According to PET-OMAD-S (machine-learned potential), the ruthenium cobalt silicide RuCo3Si8 (R-3m) (2.5 GPa) has a cell volume per atom of 13 Å3/atom. According to PET-OMat-S (machine-learned potential), intermetallic TiRe (Cmmm) has a cell volume per atom of 15 Å3/atom. Experimentally, TiRe (Pm-3m) has a volume of 14.95 Å³/atom (diffraction). According to GGA-PBEsol, titanium orthosilicate (TiSiO4) (Cmmm) (5 GPa) has a cell volume per atom of 9 Å3/atom. At the GFN1-xTB (tight binding) level, Ge3Si (C2/m) (+3% axial strain in the [001] direction) shows a cell volume per atom of 24 Å3/atom. According to LDA, zinc-blende GaN (F-43m) has a cell volume per atom of 11 Å3/atom. In the lab, GaN (P63mc) shows a volume of 11.52 Å³/atom (diffraction). According to GGA-PBEsol, zinc blende SiGe ((001) plane strained biaxially by +1.5%) has a cell volume per atom of 22 Å3/atom. At the MACE-MPA-0 (machine-learned potential) level, intermetallic HgNb2 (P63/mmc) shows a cell volume per atom of 19 Å3/atom. According to SevenNet-l3i5 (machine-learned potential), cotunnite-type barium fluoride has a cell volume per atom of 19 Å3/atom. Experimentally, BaF2 (Fm-3m) has a volume of 19.86 Å³/atom (diffraction). According to MACE-MPA-0 (machine-learned potential), Al2PAs (R3m) ((0001) plane strained biaxially by +1%) has a cell volume per atom of 22 Å3/atom. At the PET-OMAD-S (machine-learned potential) level, In2PAs (P-4m2) shows a cell volume per atom of 27 Å3/atom. At the LDA level, the gallium aluminum indium nitride GaAlIn2N4 (Pmm2) shows a cell volume per atom of 13 Å3/atom. At the r²SCAN level, the hafnium niobium aluminum carbide HfNbAlC (P-6m2) shows a cell volume per atom of 15 Å3/atom. According to SevenNet-0 (machine-learned potential), the lead ruthenium tin oxide Pb2RuSnO6 (I4/m) has a cell volume per atom of 13 Å3/atom. According to PET-MAD-S 1.6 (machine-learned potential), cubic perovskite barium zirconate has a cell volume per atom of 15 Å3/atom. In experiments on it, the volume is 14.73 Å³/atom (diffraction). According to PET-OMAD-S (machine-learned potential), intermetallic MgAg2Al (Fm-3m) has a cell volume per atom of 17 Å3/atom. At the GGA-PBE level, Sn2SSe (R-3m) (25% unlike-species pairs, R-3m ordering) shows a cell volume per atom of 27 Å3/atom.